Calculated properties

compound; space group; system; expt.; method; remark; theoretical minimum direct band gap [eV]
moschelite (HgI); I4/mmm; -; -; r²SCAN+D3(BJ); -; 2.187
Sb4S3Se3; -; ultrathin sheet, ε_biax = +1% in plane; -; HSE06; -; 1.748
SiGeO4; P63mc; -; -; PBE; -; 3.986
FeSi-type RuSi; -; +1.2% isotropic strain within the (001) plane; unstrained RuSi (P213): band gap = 0.31 eV (activated resistivity); LDA; doubtful: the gap is so narrow that the bands may be crossed or inverted; 0.322